Formula, Symmetry, Case, experiment, Method, Remark, Result
HfZr3O8, Pmm2, -1% biaxial strain in the (001) plane, -, MACE-MPA-0+D3(BJ) (machine-learned potential), -, average volume per atom 11.3 Å^3/atom
lithium indium oxide, "R-3m, no. 166", -, -, MACE-MPA-0 (machine-learned potential), -, bulk elastic modulus 94 GPa
InLiMn2O4, "Pmm2, no. 25", -, -, GGA-PBEsol, -, ΔHf -1.49 eV per atom
vanadium dioxide, "Fm-3m, no. 225", P = 3 GPa, -, GGA-PBE, -, DOS near EF (about ±0.2 eV) 0.677 states/eV per atom; average electron speed at the Fermi level 1.420 10⁵ m/s; degree of spin polarisation around EF 100 %; largest atomic spin magnetic moment 1.122 Bohr magnetons; H − H_anatase 257.9 meV atom⁻¹
InAlNSb, Cm, -1% biaxial strain in the (010) plane, -, GGA-PBEsol, -, calculated band gap Eg 0.00 eV
HgNPSi, "P3m1, no. 156", uniaxial strain ε = -0.75% along [11-20], -, GGA-PBEsol, -, calculated band gap Eg 0.00 eV
CsO6Ru2, "Fd-3m, no. 227", -, -, MACE-MPA-0 (machine-learned potential), -, average volume per atom 15.2 Å^3/atom
C2SiZr, "Cm, no. 8", -, -, PET-MAD-S 1.6 (machine-learned potential), -, shear modulus (VRH average) 120.8 GPa; polycrystalline Young's modulus (Hill) 296.0 GPa; Poisson's ratio νH in the Hill approximation 0.225; longitudinal wave velocity of the polycrystalline aggregate 8.359 km/s; vt (polycrystal) 4.981 km/s; θD from the mean sound velocity 712.8 K
AlAs6InSc3Y, "Pmm2, no. 25", -, -, revTPSS, -, DOS near EF (about ±0.4 eV) 0.211 states/eV per atom
Fe6Ga4Li, "R-3m, no. 166", "ε_biax = -4.5% in the (0001) plane, all other strains zero", -, GGA-PBEsol, -, mean nearest-neighbor separation 2.370 Å; min. Fe–1NN distance 2.333 Å; longest Fe bond length in the first coordination shell 2.683 Å
Co2In5Zr4, "P2/m, no. 10", +3% equibiaxial strain in (001), -, GGA-PBE, -, average volume per atom 21.5 Å^3/atom
Cu3PSe4, Pmn21, -1% biaxial strain in the (100) plane, "Cu3PSe4 (Pmn21): a = 7.685, b = 6.656, c = 6.377 Å (on the paper's own axes)", r²SCAN, -, unit cell dimension a 7.744 Å; cell parameter along the b axis 6.600 Å; lattice parameter c 6.311 Å; ρ_calc 5.533 g/cm^3; mean nearest-neighbor separation 2.305 Å; min. Se–1NN distance 2.252 Å
cuprous oxide, "Pn-3m, no. 224", applied [001]–[110] shear of +6.75%, "unstrained Cu2O (Pn-3m): band gap 2.17 eV (300 K, direct)", HSE, -, calculated lowest direct bandgap 1.881 eV
GeSn, "Pmma, no. 51", applied [100]–[010] shear of +2.25%, -, GGA-PBE, -, lowest zone-centre optic mode frequency (negative when imaginary) 48.55 cm^-1
Al4AsPSb2, "Pmm2, no. 25", P = 8 GPa, -, GGA-PBE, -, average volume per atom 23.4 Å^3/atom
zirconium silicate, "P2, no. 3", lattice parameters set to TiSiO4 values, -, GGA-PBEsol, doubtful, harmonic average of the effective mass of holes over crystal directions 2.984 m_0